DFT results

CuPt-ordered InP0.5As0.5 (R3m, no. 160) by GGA-PBEsol => volume per atom 26.8 Å³ per atom
TiPdNiAl (P-6m2) by TM => heat of formation -0.54 eV per atom
Sc2HfZr3Al6 (C2), Imm2 order with 33% unlike pairs by N12 => computed band gap Eg 0.00 eV
Pb3SSe2 (P-3m1), +0.75% biaxial strain in the (0001) plane by PET-MAD-S 1.6 (machine-learned potential) => strain energy 0.605 meV/atom, average in-plane stress (tensile positive) 0.449 GPa
InAlO3 (R3c, no. 161), (0001) in-plane biaxial strain of -1% by GGA-PBEsol => reciprocal of the direction-averaged inverse hole effective mass 2.307 m_e, strain energy 3.006 meV/atom, average in-plane stress (tensile positive) -4.778 GPa
La3Cu2Sn4 (C2/m, no. 12) by GGA-PBEsol => volume per atom 25.6 Å³ per atom
ordered Mg0.5Hg0.25Zn0.25S (R3m, no. 160), R3m-ordered, unlike-pair fraction 10% by GGA-PBEsol => energy measured from that of the R3m ordering with an unlike-pair fraction of 20% 0.266 meV/atom
CuGa2PS2 (I-4m2, no. 119), ε_[001] = +3%, uniaxial by GGA-PBEsol => effective mass of electrons 0.12 m_e
ZrPd2Si3 (I4/mmm) by GGA-PBEsol => DOS within ~0.4 eV of EF 0.346 states/eV per atom
CuAu-ordered In0.5Ga0.5P by LAK => volume per atom 23.8 Å³ per atom
Ti3Mo (Cmcm, no. 63) by EAM (force field) => lowest ω_opt(Γ) (< 0 if imaginary) 71.22 cm-1
NiCo2 (Fd-3m, no. 227) by GGA-PBEsol => total magnetic moment per atom 1.35 μB per atom
CoPtPdNi5 (P4/mmm), -0.5% uniaxial strain along [110] by EAM (force field) => volume per atom 11.8 Å³ per atom
Cd5OS4 (I-4m2, no. 119) by MACE-MPA-0 (machine-learned potential) => second-order elastic constant C44 21.56 GPa, Poisson's ratio from the Hill-averaged bulk and shear moduli 0.384, longitudinal wave speed cL in a polycrystal 3.968 km/s, polycrystalline shear wave velocity 1.721 km/s, Debye temperature derived from elastic moduli 200.5 K
NbPt3 (Pmmn, no. 59) by GGA-PBEsol => volume per atom 15.4 Å³ per atom [experiment: NbPt3 (P21/m): volume = 15.35 Å³/atom (diffraction)]
Sr2TiBiS6 (R-3, no. 148) by AM05 => DOS within ~0.2 eV of EF 0.583 states/eV per atom
GeTe2 (germanium ditelluride) (I4/mcm, no. 140) by GGA-PBEsol => computed band gap Eg 0.00 eV [experiment: GeTe2 (amorphous): optical gap = 0.85 eV (film, as-deposited, 100 nm thick, Tauc plot)]
K3SbO4 (P-43n, no. 218), (001) in-plane biaxial strain of -3% by SCAN (remark: doubtful) => reciprocal of the direction-averaged inverse hole effective mass 5.095 m_e
Tl2MnSiTe4 (I-42m, no. 121) by DFT-LDA => total magnetic moment per atom 0.00 μB per atom
C3H5NSe2 (P-1) by HSE06+D3(BJ) (remark: doubtful: it includes the strain energy of another functional's geometry) => heat of formation -0.02 eV per atom
orthorhombic AgCNS (Pnnm, no. 58), (001) in-plane biaxial strain of +3% by r²SCAN => effective mass of electrons 0.82 m_e
FeCo10Ni (Pmm2), at 20 GPa by OFR2 => total magnetic moment per atom 1.56 μB per atom
Fe2MnPd (Fm-3m) by vdW-DF-cx => DOS within ~0.2 eV of EF 1.499 states/eV per atom, ⟨vF⟩ 1.716 10⁵ m/s, spin polarization near the Fermi level -4.96 %, largest atomic spin magnetic moment 2.650 Bohr magnetons
Ni3Se (Cmcm) by GGA-PBEsol (remark: doubtful) => b lattice parameter 5.686 Å
ordered CuTe0.5S0.5 (Cmc2_1, no. 36) by GGA-PBEsol => bulk modulus K 59 GPa
Hf3Pd2Ni2P4 (Pm, no. 6) by r²SCAN => heat of formation -1.03 eV per atom
2H-niobium(IV) selenide, ε_[1-100] = +4.5%, uniaxial by DFT-LDA => computed band gap Eg 0.00 eV [experiment: unstrained NbSe2 (2H, P63/mmc): band gap = 0 eV (a metal, no gap)]
rutile vanadium(IV) oxide (P4_2/mnm, no. 136) by r²SCAN => volume per atom 9.8 Å³ per atom [experiment: volume = 9.77 Å³/atom (diffraction)]
Nb4V2Mo3 (P-3m1, no. 164), biaxially strained by +2% in the (0001) plane, cell otherwise fixed by r²SCAN (remark: doubtful) => strain energy 16.34 meV/atom
RbZnP (P-6m2, no. 187) by optB88-vdW => volume per atom 26.2 Å³ per atom
MgCo2B2 (I4/mmm) by GGA-PBEsol => DOS within ~0.2 eV of EF 0.290 states/eV per atom, VRH shear modulus G 114.9 GPa, Hill-averaged Young's modulus 288.8 GPa, second-order elastic constant C11 317.4 GPa, second-order elastic constant C12 156.8 GPa, second-order elastic constant C13 126.7 GPa
Co2Si-type distrontium germanide, keeping the Sr2Si lattice by r²SCAN => average nearest-neighbor distance ⟨dNN⟩ 3.203 Å, average of the 9 shortest interatomic distances from the Ge site 3.407 Å